First-principles data

Crystal  Symmetry  Case  Theory  Calculated band gap [eV]  experiment
Co2AlSi  Fm-3m  (110) plane strained biaxially by +0.8%  DFT-LDA  0.00  -
NaMgBN2  I-4m2  -2.25% [001] uniaxial strain  HSE06 hybrid DFT  2.97  -
MoCuAl  P4/nmm  -  vdW-DF-cx  0.00  -
SrNbNO2  P4mm  [100], [001] shear strain component = +3%  HSEsol  2.94  unstrained SrNbNO2 (alloy, I4/mcm): band gap 1.9 eV (optical absorption edge)
Pb2Sn2SeSTe2  P2/m  -  HSE06 hybrid DFT  0.21  -
Bi2O2Se  I4/mmm  -  DD-RSH-CAM  1.08  -
CuAu-ordered Ga2PAs  P-4m2  -  rMS-RPBEl  1.21  Ga2PAs (alloy, F-43m): band gap 2.0 eV (300 K)
Y2CuAg  Amm2  -  HSE06 hybrid DFT  0.00  -
SrMgSe4  I222  -  HSE06 hybrid DFT  1.87  -
LaY2LuO6  P3m1  -0.5% biaxial strain in the (0001) plane  DSH+SOC  6.70  -
ZnAl3  I4/mmm  -  HSE06 hybrid DFT  0.00  -
GeSi2C3  Cm  -  r2SCAN meta-GGA  0.74  -
Sc3CoAl3Ge2  P-62m  -  HSE12s  0.00  -
BiGaO3  Cm  biaxially strained by +2% in the (001) plane, cell otherwise fixed  HSE06 hybrid DFT  3.63  -
TaV2 Laves phase  Fd-3m  (111) plane strained biaxially by -0.8%  HISS  0.00  unstrained TaV2 (C-15, Fd-3m): band gap 0 eV (a metal, no gap)
Cs2H2FI3  Fmm2  -  evGW0@r2SCAN  6.11  -